DFT results

Formula & Symmetry & System & Method & Remark & Result & experiment \\
\hline
PtSTe & P-3m1 & neutral S-on-Te antisite, 24-atom cell, from the pure elements & MACE-MPA-0 (machine-learned potential) & doubtful: it includes the strain energy of another functional's geometry & formation energy E_f -0.22 eV & - \\
TaVN & P4/nmm, No. 129 & neutral vacancy on the Ta sublattice, 24-atom simulation cell, with respect to the elemental phases & DFT-r2SCAN & - & formation energy E_f 2.87 eV & - \\
ZrPtS2Se2 & - & I replacing S (next to 1 Pt and 2 Zr) in a sheet, dopant: I, 12.5% & DFT (LDA) & doubtful: the moment doesn't fit the electron count, so bands are partly filled on this k-mesh & net spin magnetic moment per cell 0.517 μ_B; max. atomic spin moment ms 0.081 μ_B & - \\
InGaPAs & P3m1, No. 156 & neutral In-on-As antisite defect (next to 1 Ga and 3 In), periodic cell with 32 atoms & DFT-PBE & - & average outward movement of the atoms coordinating the defect site 0.127 Å; maximum host-atom displacement Δr_max 0.198 Å & - \\
CSi3 & R3m, No. 160 & - & DFT-PBE & - & V/N 14.9 Å³/atom & - \\
FeCoNi & Imm2, No. 44 & - & DFT-PBE & - & density of states N(E) averaged over approximately EF ± 0.4 eV 1.083 states/eV per atom; spin polarization near the Fermi level -50.79 %; max. atomic spin moment ms 2.492 μ_B & - \\
Ba3Al2Si2 & Immm & (010) surface, 7.7 Å film & DFT-r2SCAN & - & workfunction 3.21 eV & - \\
cesium triiodide (CsI3) & Pnma, No. 62 & - & PET-OMAD-S+D3(BJ) (machine-learned potential) & - & ΔEf -1.25 eV per atom & formation enthalpy -361.9 kJ/mol, or -0.9377 eV/atom (298.15 K, National Bureau of Standards evaluation of measurements) \\
Zn4ZrP2As2 & P4/mmm, No. 123 & - & DFT-r2SCAN & doubtful: it includes the strain energy of another functional's geometry & ΔEf -0.38 eV per atom & - \\
B2 ruthenium monosilicide(110) slab & - & slab thickness = 8.2 Å & DFT-PBE & doubtful & density of states N(E) averaged over approximately EF ± 0.2 eV 0.468 states/eV per atom & - \\
Hf2Zr2SiGe3O16 & P-4m2, No. 115 & - & DFT-PBE & doubtful: it includes the strain energy of another functional's geometry & mixing energy relative to HfZrSi2O8 and HfZrGe2O8 in the I-4m2 structure 4.512 meV atom⁻¹ & - \\
rutile tungsten dioxide & P42/mnm, No. 136 & - & DFT-PBEsol & - & cell parameter a 4.965 Å; cell length c 2.679 Å; crystal density 10.86 g/cm³; average nearest-neighbor distance 1.969 Å; shortest interatomic contact 1.969 Å & WO2 (MoO2 type, monoclinic, P21/c): density 10.82 g/cm³ (X-ray) \\